Mg6S3SeTe2 in P31m / PET-OMAD-S (machine-learned potential) / shear modulus (VRH average): 12.18 GPa / Hill-averaged Young's modulus: 33.46 GPa / second-order elastic constant C11: 63.86 GPa / second-order elastic constant C12: 37.92 GPa / second-order elastic constant C13: 33.03 GPa / second-order elastic constant C33: 62.09 GPa
CrNSiTi in R3m, ε_biax = -1% in the (0001) plane / PBEsol / cell length a: 2.872 Å / cell length c: 18.86 Å / crystallographic density Dx: 5.250 g cm⁻³ / mean distance to the closest neighbouring atom: 2.120 Å / shortest Cr–X distance (X in the first shell): 1.925 Å / distance from Cr to its farthest first-shell neighbor: 1.925 Å
zhangpeishanite (BaClF) / PBEsol / volume per atom: 23 Å³/atom [observed: volume = 23.56 Å³/atom (diffraction)]
Ge3Si in Cm / PET-MAD-S 1.6 (machine-learned potential) / volume per atom: 22 Å³/atom
B4Fe7Mn in Amm2, at a pressure of 2.5 GPa / PBE / cell length a: 4.195 Å / cell length b: 7.138 Å / cell length c: 7.105 Å / crystallographic density Dx: 7.636 g cm⁻³ / mean distance to the closest neighbouring atom: 2.123 Å / mean distance between the manganese site and the 15 closest atoms: 2.473 Å
Ge2O8SiSn in P3, at a pressure of 10 GPa / PBEsol / me*: 0.65 m_e
Hf3ZrO8 in Pmm2 / PBEsol / cell length a: 3.561 Å / cell length b: 7.121 Å / cell length c: 5.142 Å / crystallographic density Dx: 9.611 g cm⁻³ / mean distance to the closest neighbouring atom: 2.061 Å / shortest O–X distance (X in the first shell): 2.056 Å
tetragonal barium titanate / GW (G0W0@PBE) / theoretical bandgap energy: 3.3 eV [observed: band gap = 3.3 eV (tetragonal)]
hexagonal potassium antimonide, at a pressure of 3 GPa / vdW-DF-cx (remark: without LO-TO splitting) / highest Γ-point phonon frequency: 169 cm-1
HfSnSeS3, sheet, +1.6% uniaxial strain in its plane, at right angles to a shortest lattice vector / PBE / ionization potential (IP): 6.5 eV
AlGaMgO4 in R3m, at 6 GPa / PBEsol (remark: without LO-TO splitting) / highest Γ-point phonon frequency: 740 cm-1
PbSe3Sn in R3m / LDA (remark: doubtful: it includes the strain energy of another functional's geometry) / ΔHf: -0.3 eV per atom
HfO6Pb2Zr in P4/mmm / MACE-MPA-0 (machine-learned potential) / second-order elastic constant C44: 65.86 GPa / Hill-averaged Poisson ratio: 0.293 / vL (polycrystal): 5.548 km/s / aggregate shear-wave velocity VS: 3.004 km/s / Debye temperature derived from elastic moduli: 408.1 K
Li12WMoN8 in P-4m2 / PBEsol / ΔHf: -0.8 eV per atom
GeSi in P6_3/mmc / PBEsol / bulk elastic modulus: 82 GPa
SrAl2Se4 in Cccm / rSCAN / theoretical bandgap energy: 3.6 eV
AgMg in Pm-3m / vdW-DF-cx / DOS within ~0.2 eV of EF: 0.276 states/eV per atom / mean Fermi speed: 13.37 10⁵ m/s
Al3In in P-6m2 / r²SCAN / theoretical bandgap energy: 0.0 eV
PbSb2Ti in R3m, [0001] axis strained uniaxially by -3.6% / PBEsol / theoretical bandgap energy: 0.0 eV
GeSb2Te4, sheet, +1% biaxial strain in its plane / rSCAN / strain-induced change in total energy: 1.497 meV/atom / mean normal membrane stress (tension positive): 1.153 N/m
NbO6Pb2Zr in P4/mmm, [001] axis strained uniaxially by -1.5% / PBE / DOS within ~0.2 eV of EF: 0.369 states/eV per atom / uniaxial stress σ (positive in tension): -3.773 GPa
MgO4Zn3 in P3m1, ε_biax = +1.2% in the (11-20) plane / PET-OMat-S (machine-learned potential) / lowest zone-center optical phonon frequency (negative if imaginary): 73.68 cm-1
Al3Ga3N4Sb2 in P3m1 / rVV10 / ΔHf: -0.4 eV per atom
MgCdIn4O8 in F-43m, -1% uniaxial strain along [110] / PBEsol / volume per atom: 13 Å³/atom